{"compound": "monoclinic PbMgSSe", "space_group": "Pm", "system": "P = 4 GPa", "method": "rev-vdW-DF2", "cell length a [angstrom]": 4.024, "lattice parameter b [angstrom]": 4.015, "lattice constant c [angstrom]": 11.35, "ρ [g/cm^3]": 6.204, "minimum first-shell coordination distance d_min of Mg [angstrom]": 2.655, "volumetric change [%]": -7.528}
{"compound": "trigonal WTaSTe3", "space_group": "P3m1", "system": "P = 4 GPa", "method": "vdW-DF-C09", "electronic density of states near the Fermi level (within about 0.2 eV) [states/eV per atom]": 0.816}
{"compound": "AlB3N3P", "space_group": "Imm2", "system": "at 3 GPa", "method": "optB88-vdW", "theoretical lowest direct bandgap [eV]": 2.156}
{"compound": "orthorhombic W2TeO9", "space_group": "Cmmm", "system": "P = 5 GPa", "method": "PBE", "remark": "doubtful", "hole effective mass m_h* harmonically averaged over directions [m0]": 1.671}
{"compound": "orthorhombic CdPb2Se2Te", "space_group": "Imm2", "method": "MACE-MPA-0 (machine-learned potential)", "cell volume per atom [Å^3/atom]": 30}
{"compound": "orthorhombic GeSi2", "space_group": "Imma", "system": "P = 6 GPa", "method": "PBEsol", "remark": "doubtful: the gap is so narrow that the bands may be inverted", "hole effective mass m_h* harmonically averaged over directions [m0]": 0.193}
{"compound": "monoclinic Ta2WC3", "space_group": "C2/m", "system": "uniaxial strain ∥ [010]: -2.4%", "method": "PBEsol", "cell length a [angstrom]": 13.61, "lattice parameter b [angstrom]": 3.045, "lattice constant c [angstrom]": 6.295, "ρ [g/cm^3]": 15.21, "avg. NN distance r_NN [angstrom]": 2.185, "minimum first-shell coordination distance d_min of Ta [angstrom]": 2.189}
{"compound": "rhombohedral Sc2GaAlO6", "space_group": "R3", "method": "MACE-MPA-0 (machine-learned potential)", "stiffness matrix element C44 [GPa]": 85.84, "Poisson's ratio (Voigt–Reuss–Hill average)": 0.303, "v_L (polycrystal) [km s⁻¹]": 8.235, "polycrystalline shear wave velocity [km s⁻¹]": 4.375, "Debye temperature from elastic constants [K]": 661.8}
{"compound": "tetragonal MgCu2SnTe4", "space_group": "I-4", "system": "-1.5% axial strain along [001] at fixed cross-section", "method": "PBE+U", "theoretical band-gap energy [eV]": 0.2}
{"compound": "tetragonal TaSbO5", "space_group": "I4mm", "method": "PBEsol", "cell volume per atom [Å^3/atom]": 19}
{"compound": "MoMnPb4", "space_group": "P6222", "method": "PBE", "ΔH_f [eV/atom]": 0.3}
{"compound": "ZnSO4", "space_group": "F-43m", "system": "at 1.5 GPa", "method": "HSE06@PBE", "theoretical band-gap energy [eV]": 6.6}
{"compound": "orthorhombic TiVGe2Si2", "space_group": "F222", "method": "PBEsol", "cell length a [angstrom]": 4.778, "lattice parameter b [angstrom]": 8.248, "lattice constant c [angstrom]": 8.542, "ρ [g/cm^3]": 5.924, "avg. NN distance r_NN [angstrom]": 2.537, "minimum first-shell coordination distance d_min of Si [angstrom]": 2.533}
{"compound": "D019 Fe3Ge", "space_group": "P63/mmc", "method": "PBE", "electronic density of states near the Fermi level (within about 0.2 eV) [states/eV per atom]": 0.640, "near-E_F spin polarization [%]": -26.96, "max. atomic spin moment m_s [μB]": 2.171, "expt.": "ordered moment = 2 μB (hexagonal kagome, Mn3Sn type, for Fe)"}
{"compound": "α-PbF2", "system": "biaxially strained by +1% in the (010) plane", "method": "PBEsol", "remark": "without LO-TO splitting", "top zone-centre optical mode [cm⁻¹]": 348, "expt.": "unstrained PbF2 (Fm-3m): highest zone-centre phonon = 257 cm⁻¹ (300 K, Raman scattering)"}
{"compound": "orthorhombic Sr2PtO2S2", "space_group": "Imm2", "method": "PBE", "remark": "doubtful", "electronic density of states near the Fermi level (within about 0.2 eV) [states/eV per atom]": 0.124}
{"compound": "tetragonal perovskite BaTiO3", "system": "uniaxial strain ∥ [110]: -2.4%", "method": "r²SCAN", "theoretical band-gap energy [eV]": 2.3, "expt.": "unstrained BaTiO3 (tetragonal, P4mm): band gap = 3.2 eV"}
{"compound": "rhombohedral Sn3SiO8", "space_group": "R-3", "method": "LDA", "hole effective mass m_h* harmonically averaged over directions [m0]": 2.177}
{"compound": "monoclinic Ti2V2CN", "space_group": "C2/m", "system": "+1% equibiaxial strain in (001), other strain components zero", "method": "r²SCAN", "electronic density of states near the Fermi level (within about 0.4 eV) [states/eV per atom]": 0.619, "E_strain [meV per atom]": 3.839, "avg. in-plane stress (+ = tension) [GPa]": 5.320}
{"compound": "Ge3Si", "space_group": "P-3m1", "method": "RPBE", "minimum optical phonon frequency ω_min at the Γ point (imaginary modes negative) [cm⁻¹]": 54.48}
{"compound": "WSe2", "system": "2D sheet", "method": "revPBE", "electron affinity [eV]": 3.5}
{"compound": "orthorhombic SiGe", "space_group": "Amm2", "system": "biaxially strained by +1.2% in the (100) plane", "method": "PBE", "minimum optical phonon frequency ω_min at the Γ point (imaginary modes negative) [cm⁻¹]": 77.33}
{"compound": "ScBCO", "system": "sheet, on the lattice of InBCO", "method": "GLLB-SC", "theoretical band-gap energy [eV]": 1.6}
{"compound": "ZrN", "space_group": "P63/mmc", "method": "PBE", "cell volume per atom [Å^3/atom]": 12, "expt.": "ZrN (Fm-3m): volume = 11.99 Å³/atom (diffraction)"}